First-principles data

Sc2In3YN6 (No. 156) | LDA | mean atomic volume: 12.2 Å³ per atom
LaTeF (P4/nmm) | PBEsol | formation energy: -2.73 eV per atom
A15 Nb3Si (No. 223), -1.2% isotropic strain within the (111) plane | vdW-DF2 | DOS within ~0.2 eV of EF: 1.329 states/eV per atom
chalcopyrite silver gallium selenide (No. 122) | Hartree-Fock | calculated minimum direct band gap: 7.842 eV [expt.: band gap = 1.8 eV (chalcopyrite, 298 K, direct)]
C2H4N2S2 (No. 14), at p = 1 GPa | r2SCAN+D4 | mean atomic volume: 11.4 Å³ per atom
lanthanum stannate pyrochlore, ε_[110] = +1.5%, uniaxial | HSE06 | mean atomic volume: 14.0 Å³ per atom
Ru2CoPt4Ti (No. 123) | PBEsol (remark: not the ground state) | transverse elastic wave velocity in the polycrystal: 3.054 km s⁻¹ | ΘD (elastic): 420.0 K
Co3Ni (P-6m2), -0.5% biaxial strain in the (0001) plane | PBEsol | a: 2.450 Å | c-axis lattice parameter: 7.997 Å | mass per unit volume: 9.407 g/cm^3 | average nearest-neighbor distance: 2.444 Å | min. Ni–1NN distance: 2.450 Å | distance from Ni to its farthest first-shell neighbor: 2.456 Å
rock-salt cadmium oxide | HSE06 | calculated energy band gap: 0.88 eV [expt.: optical gap = 2.1 eV (mostly optical data, may exceed electronic gap)]
CuAlSe2 (Pmm2) | r²SCAN | E − E(I-42d ordering): 12.89 meV atom⁻¹
V6Ru7 (No. 166), ε_[0001] = +0.75%, uniaxial | PBEsol | DOS within ~0.4 eV of EF: 1.058 states/eV per atom | strain-induced change in total energy: 0.533 meV atom⁻¹ | uniaxial stress σ (positive in tension): 2.302 GPa
Mg2SnSiN4 (No. 82) | PBEsol | minimum optical phonon frequency ω_min at the Γ point (imaginary modes negative): 225.7 cm⁻¹ | ε∞ (isotropic average): 5.222 | polarization-averaged long-wavelength refractive index: 2.285 | birefringence n∥ − n⊥ relative to the optic axis: 0.092
Mg2Ir3Ga (No. 166) | MS-PBEl | formation energy: -0.31 eV per atom
AgSbSe2 (silver antimony selenide) (No. 99) | rev-vdW-DF2 | power reflection coefficient at 589 nm: 54.73 % | real part of the complex refractive index at 589 nm: 2.165 | imaginary refractive index (589 nm): 3.019 | real part of the complex refractive index at 193 nm: 1.180 | imaginary refractive index (193 nm): 1.680
Al2ZrO5 (No. 63) | HSE06 | calculated energy band gap: 6.54 eV
V5NiSi2 (P-4m2) | HSE06 (remark: doubtful: it includes the strain energy of another functional's geometry) | formation energy: -0.50 eV per atom
ZrRuFeAl (No. 216) | MACE-MPA-0 (machine-learned potential) | mean atomic volume: 15.0 Å³ per atom
alpha-tin monoxide (No. 129), ε_[110] = -1.2%, uniaxial | LDA | mean atomic volume: 16.5 Å³ per atom [expt.: unstrained SnO (P4/nmm): volume = 17.48 Å³/atom (diffraction)]
SrCdTi2N4 (No. 99) | r²SCAN | CBM effective mass: 0.39 m_e
MgZn5S4Te2 (No. 146) | r²SCAN | mean atomic volume: 22.9 Å³ per atom
WRu2Co (No. 25) | PBEsol | mean atomic volume: 13.1 Å³ per atom
TiRh5Ni2 (No. 139) | PET-OMat-S (machine-learned potential) | minimum optical phonon frequency ω_min at the Γ point (imaginary modes negative): 114.6 cm⁻¹
CuScOTe (No. 129) | MN12-SX | calculated minimum direct band gap: 2.027 eV
Ta2Nb3Ag (Cmmm) | r²SCAN | formation energy: 0.15 eV per atom
SiH3F2NOS (P-1), at 0.5 GPa | HISS+SOC | calculated minimum direct band gap: 8.140 eV
Nb3WFe2 (No. 123), magnetic moments reversed on every other (110) plane | LDA (remark: doubtful: it includes the strain energy of another functional's geometry) | ΔE relative to the FM-initialized calculation: -8.52 meV per Fe atom
NaHg2GaS4 (No. 121), +1.5% isotropic strain within the (001) plane | LDA | CBM effective mass: 0.11 m_e
Ru4Ni5 (No. 139) | r²SCAN | compression modulus: 266 GPa
TiVCr (No. 74), lattice parameters set to TiTaCr values | PBEsol | DOS within ~0.2 eV of EF: 1.188 states/eV per atom | polycrystalline shear modulus in the Voigt-Reuss-Hill approximation: 40.60 GPa | modulus of elasticity (Hill average): 109.8 GPa | isotropic Poisson ratio (VRH): 0.352 | longitudinal wave velocity of the polycrystalline aggregate: 5.627 km s⁻¹ | transverse elastic wave velocity in the polycrystal: 2.691 km s⁻¹
α-silver gallium oxide (No. 166), [0001] axis strained by +1.6%, remaining dimensions unchanged | r²SCAN | strain-induced change in total energy: 3.981 meV atom⁻¹ | uniaxial stress σ (positive in tension): 6.742 GPa
SrCa4Ag5 (P4/mmm), +1% biaxial strain in the (001) plane | PET-OMat-S (machine-learned potential) | mean atomic volume: 26.9 Å³ per atom
PtBi2SnO6 (No. 146) | HSE06 | mean atomic volume: 14.3 Å³ per atom